We ran HSE06 on CrRu2 (Pnma) and found that its calculated band gap is 0.0 eV. When a (11-20)-oriented AgCuAl4 surface (P3m1) (8.5 Å film) is calculated with HISS, the work function is 4.0 eV. We ran LDA on neutral Cd on the Mg site in ordered Mg0.5Cd0.5O (Pmmn) (32-atom cell, from the pure elements) (remark: doubtful: it includes the strain energy of another functional's geometry) and found that its formation energy is 3.4 eV. When Ru2BC3 (Fmm2) is calculated with r²SCAN, the density of states within about 0.4 eV of the Fermi level is 0.517 states/eV per atom, the shear modulus (Hill average) is 123.6 GPa, the Young's modulus (Hill average) is 316.2 GPa, the highest zone-centre vibration of the computed cell is 1334 cm⁻¹, the Poisson's ratio (Hill average) is 0.279 and the longitudinal speed of sound in a polycrystal is 7.253 km/s. When CeNbO4 (I4_1/a) is calculated with PBEsol+SOC, the magnetic moment is 0.2 μB/atom. When B incorporated on the Sn sublattice in 4H-SnS2 (1 in 8) is calculated with HSE06, the calculated widest gap near the Fermi level is 0.591 eV, the calculated gap between filled and empty levels is 0.000 eV, the net spin moment of the cell is 1 μB and the largest spin moment on one atom is 0.227 μB. When undoped SnS2 (4-layer polytype, P63mc) is measured, the band gap is 2.22 eV (optical absorption). When Zn2SiO4 (P-3m1) is calculated with optPBE-vdW, the formation energy is -2.1 eV/atom. In experiments on Zn2SiO4 (R-3), the formation enthalpy is -1643.1 kJ/mol (298 K). When Ti substituting for Zr in 1T-ZrTe2 (P-3m1) (11.1% Ti) is calculated with r2SCAN+D3(BJ), the density of states within about 0.4 eV of the Fermi level is 0.278 states/eV per atom. We ran HSE06 on NbMoCo4 (R-3m) and found that its density of states within about 0.4 eV of the Fermi level is 0.520 states/eV per atom, its spin polarisation near the Fermi level is 19.33 % and its largest spin moment on one atom is 2.019 μB. When Ti substituting for Zr in ZrCu2Ga (P63/mmc) (1 in 8) is calculated with SevenNet-l3i5 (machine-learned potential), the substitution energy is 0.5 eV. We ran SG4 on keithconnite (Pd20Te7) (remark: doubtful: it includes the strain energy of another functional's geometry) and found that its formation energy is -0.3 eV/atom. We ran AM05 on V4N5 (I4/m) and found that its density of states within about 0.4 eV of the Fermi level is 0.561 states/eV per atom. We ran GFN1-xTB (tight binding) on ordered PtSe0.125S0.875 (P1) and found that its volume is 18 Å³/atom. When a (010)-oriented ZrMnP surface (Pnma) (7.2 Å film) is calculated with HSE12 (remark: doubtful: it includes the strain energy of another functional's geometry), the surface energy is 1.7 J/m2. We ran r²SCAN on tI32-BaGe3 and found that its bulk modulus is 50 GPa. When a neutral missing As atom in K2LiAs (Cmcm) (32-atom cell, from the pure elements) is calculated with r2SCAN+D4 (remark: doubtful), the formation energy is 3.7 eV.